Computed values

Calculations on SiSn (space group #221) with DFT-LDA yield a density of electronic states g(E) within roughly 0.2 eV on either side of the Fermi level of 0.514 states/eV per atom, a mean Fermi velocity ⟨v<sub>F</sub>⟩ of 14.74 10⁵ m/s and a structural energy difference relative to the I-4m2 form of 105.8 meV per atom.

With PBE+U, we obtain for Mn<sub>2</sub>LiNaF<sub>7</sub> (space group #44) a maximum spin magnetic moment on a single atom of 4.560 μB.

With GGA-PBEsol, we obtain for Cu6NbTaTe8 (space group P-42m) (under biaxial strain of +0.8% in the (110) plane) a unit-cell edge length a of 5.869 angstrom, a c-axis length of 11.81 angstrom, a volumetric mass density of 6.842 g/cc, a mean nearest-neighbour (NN) spacing of 2.587 angstrom, a smallest first-neighbour distance of niobium of 2.642 angstrom and a d<sub>max</sub> from Nb to its first coordination shell of 2.958 angstrom.

With GGA-PBEsol, we obtain for AlIn<sub>4</sub>P<sub>5</sub> (space group #8) an electron effective mass m* of 0.08 m_0.

With GLLB-SC, we obtain for CuAu-I InAlAs<sub>2</sub> a theoretical bandgap of 1.51 eV.

Calculations on wurtzite CuI (space group #186) (-0.8% uniaxial strain along [0001]) with MACE-MPA-0+D3(BJ) (machine-learned potential) yield an energy relative to the unstrained structure of 0.285 meV per atom and a uniaxial normal stress (compression negative) of -0.421 GPa.

With DFT-LDA, we obtain for Cu6Sn5 (space group C2/c) a density of electronic states g(E) within roughly 0.4 eV on either side of the Fermi level of 0.328 states/eV per atom.

Calculations on Ni<sub>2</sub>Hf<sub>3</sub>Si<sub>3</sub> (space group #63) (+2% biaxial strain in the (001) plane) with GGA-PBE yield a density of electronic states g(E) within roughly 0.4 eV on either side of the Fermi level of 0.480 states/eV per atom, an energy relative to the unstrained structure of 11.71 meV per atom and an average in-plane stress (σ<sub>xx</sub> + σ<sub>yy</sub>)/2 (tensile > 0) of 6.114 GPa.

Calculations on NbYO<sub>4</sub> (space group #44) with SevenNet-l3i5 (machine-learned potential) yield a Hill shear modulus of 17.35 GPa, a Young's modulus (Voigt–Reuss–Hill average) of 49.06 GPa, a Poisson's ratio ν<sub>H</sub> in the Hill approximation of 0.414, a v<sub>L</sub> (polycrystal) of 6.260 km/s, an isotropic aggregate V<sub>S</sub> of 2.403 km/s and a Debye temperature from elastic wave velocities of 286.8 K.

With GGA-PBEsol, we obtain for NbTiN<sub>2</sub> (space group #123) (-0.75% biaxial strain in the (001) plane) a density of electronic states g(E) within roughly 0.2 eV on either side of the Fermi level of 0.461 states/eV per atom, a mean Fermi velocity ⟨v<sub>F</sub>⟩ of 7.799 10⁵ m/s, an energy relative to the unstrained structure of 2.744 meV per atom and an average in-plane stress (σ<sub>xx</sub> + σ<sub>yy</sub>)/2 (tensile > 0) of -5.564 GPa.

Calculations on W<sub>4</sub>As<sub>3</sub>Te<sub>2</sub>Br<sub>3</sub> (space group #6) with r2SCAN+rVV10 yield a theoretical bandgap of 0.00 eV.

Calculations on AlScCu<sub>2</sub>O<sub>4</sub> (space group #187) (+1.5% biaxial strain in the (11-20) plane) with GGA-PBEsol yield a strain perpendicular to the (11-20) plane of -1.141 %.

Calculations on zinc blende GaSb (space group #216) with SevenNet-0 (machine-learned potential) yield a Hill shear modulus of 16.15 GPa, a Young's modulus (Voigt–Reuss–Hill average) of 42.86 GPa, a C<sub>11</sub> of 58.64 GPa, a C<sub>12</sub> of 32.54 GPa, a C<sub>44</sub> of 18.62 GPa and a Poisson's ratio ν<sub>H</sub> in the Hill approximation of 0.327. In experiments on it, the shear modulus is 34 GPa (polycrystal, 298 K), the Young's modulus is 85 GPa (polycrystal, 298 K), the C11 is 90.89 GPa (zinc blende), the C12 is 40.33 GPa (298 K, ultrasonic wave velocities), the C44 is 43.3 GPa (cubic, 298 K) and the Poisson's ratio is 0.248 (isotropic average of measured elastic constants).

Calculations on AlGa<sub>2</sub>AsSb<sub>2</sub> (space group #156) with GGA-PBE yield an E<sub>form</sub> of -0.21 eV atom⁻¹.

With GGA-PBE, we obtain for NbInO<sub>4</sub> (space group #119) (on the lattice of ScNbO4) a theoretical minimum direct band gap of 2.301 eV.

Calculations on Pt<sub>6</sub>TiSi<sub>6</sub> (space group #191) (at 10 GPa) with GGA-PBE yield a maximum spin magnetic moment on a single atom of 0.002 μB and a spin polarisation in the vicinity of the Fermi level of 5.07 %.

With GGA-PBE, we obtain for TiCdO<sub>3</sub> (space group #161) an average volume per atom of 11.8 Å³/atom. Experiment gives TiCdO3 (Pna21) a volume of 11.03 Å³/atom (diffraction).

With PET-OMat-S (machine-learned potential), we obtain for wurtzite BeSe (space group P63mc) a Hill shear modulus of 54.67 GPa, a Young's modulus (Voigt–Reuss–Hill average) of 132.1 GPa, an E − E<sub>ZB</sub> of 6.27 meV per atom, a Poisson's ratio ν<sub>H</sub> in the Hill approximation of 0.208, a v<sub>L</sub> (polycrystal) of 5.942 km/s and an isotropic aggregate V<sub>S</sub> of 3.607 km/s.

Calculations on TaC (space group #194) with GGA-PBEsol yield a unit-cell edge length a of 3.684 angstrom, a c-axis length of 4.389 angstrom, a volumetric mass density of 12.43 g/cc and a mean nearest-neighbour (NN) spacing of 2.127 angstrom. Experimentally, TaC (Fm-3m) has a density of 14.3 g/cm³ (298 K).

Calculations on VHfN<sub>2</sub> (space group #123) with GGA-PBE yield a magnetic moment per atom of 0.39 μB per atom.

Calculations on AlScN<sub>2</sub> (space group #156) (at 10 GPa) with GGA-PBEsol yield an average volume per atom of 11.0 Å³/atom.

Calculations on PbTlClI<sub>2</sub> (space group #123) with PET-MAD-S 1.6 (machine-learned potential) yield an average volume per atom of 44.1 Å³/atom.

With GGA-PBE, we obtain for zinc blende AlP (-0.8% biaxial strain in the (110) plane) a lowest Γ-point phonon frequency excluding acoustic modes (imaginary reported as negative) of 430.7 cm⁻¹, an ε<sub>∞</sub> (isotropic average) of 8.131 and a directionally averaged long-wavelength refractive index of 2.852. In experiments on unstrained AlP (F-43m), the electronic permittivity is 7.54. In experiments on unstrained AlP (zincblende, F-43m), the refractive index is 3 (300 K).

Calculations on CuW<sub>2</sub>Ti<sub>2</sub> (space group #8) (-1% uniaxial strain along [010]) with EAM (force field) (remark: doubtful: it relaxed to a cell whose proportions differ from the given one's by over 8%) yield an energy relative to the unstrained structure of 0.845 meV per atom and a uniaxial normal stress (compression negative) of -1.682 GPa.